Benchmark for C6H12N2O5S (P-1)

Volume
- calculated, r2SCAN+rVV10: 8.21 Å³/atom
- measured: 8.58 Å³/atom (100 K, diffraction)